Q: What does SevenNet-0 (machine-learned potential) give for ordered NaInSi<sub>0.5</sub>Ge<sub>1.5</sub>O<sub>6</sub> (P1) (remark: without LO-TO splitting)?
A: The highest Γ-point phonon frequency is 956 cm⁻¹.

Task: estimate the PBEsol result for ordered Ta<sub>0.5</sub>Nb<sub>0.5</sub> (Fd-3m).
Answer: stiffness matrix element C44 49.96 GPa, Hill-averaged Poisson ratio 0.368, longitudinal acoustic velocity (polycrystalline average) 4.582 km/s, shear sound speed (polycrystalline) 2.095 km/s and θ<sub>D</sub> from the mean sound velocity 270.3 K
Experiment gives Ta0.5Nb0.5 (alloy, Im-3m) a Debye temperature of 239 K (calorimetric, T³ term of normal-state heat capacity).

Q: What does r²SCAN give for Sc10CuAu (I4/mmm) (remark: doubtful: two programs disagree under PBEsol)?
A: The unit-cell edge length a is 4.683 Å and the lattice parameter c is 25.23 Å.

Task: estimate the PET-OMAD-S (machine-learned potential) result for MgScZr<sub>2</sub>C (P4/mmm).
Answer: Voigt–Reuss–Hill shear modulus 67.59 GPa, aggregate Young's modulus Y (VRH) 167.6 GPa, stiffness matrix element C11 233.4 GPa, stiffness matrix element C12 54.61 GPa, stiffness matrix element C13 53.04 GPa and stiffness matrix element C33 184.0 GPa